Computed values

(110) ZrCd2Tl surface (P4/mmm, no. 123) / r²SCAN / surface energy γ: 1.2 J/m2
CsRbPtHg (F-43m, no. 216) / r²SCAN / E_f: 0.0 eV per atom
GdPdPt2 (P4/mmm) / r²SCAN / energy required to release solid Gd: 3.21 eV per atom
GdMnSi (P4/nmm) / r²SCAN / E_f: -0.7 eV per atom
BaZr(BO3)2 (R-3, no. 148) / HSE / cell volume per atom: 13 A^3/atom; vs experiment: BaZr(BO3)2 (R3c): volume = 13.07 Å³/atom (diffraction)
GdIrSnH2 (P63/mmc, no. 194) / r²SCAN (remark: the magnetic order is undecided) / maximum local moment m_max: 7.00 μ_B / magnetization: 1.17 T / abs((N_↑ − N_↓)/(N_↑ + N_↓)) at E_F: 13 % / energy by which FM order is favored over the best competing order: 0.0 meV per magnetic atom
Na3AsS3 (R3c, no. 161) / GGA-PBE / net magnetization: 0.0 μB/atom
Cs2Na2HfTe4 (C222, no. 21) / HSE / calculated lowest direct bandgap: 2.79 eV
Ni5Sb (C2/m, no. 12) / GGA-PBEsol / E_f: -0.1 eV per atom
LaBeSi (P-6m2, no. 187) / GGA-PBE / net magnetization: 0.2 μB/atom
NaFeAs2O7 (P21, no. 4) / r²SCAN+U / maximum local moment m_max: 4.06 μ_B / magnetization: 0.00 T / energy by which FM order is favored over the best competing order: -17 meV per magnetic atom
Pd3SeS3Cl2 (Cm) / r²SCAN / cell volume per atom: 22 A^3/atom
Mn3O7 (P-1, no. 2) / r²SCAN+U / cell volume per atom: 11 A^3/atom
MoIr3 (P63/mmc) / GGA-PBE / incompressibility: 340 GPa
ThHfTe4 (P2/m) / r²SCAN+rVV10 / E_f: -1.1 eV per atom
PdAuSb4 (P2/m) / r²SCAN / net magnetization: 0.0 μB/atom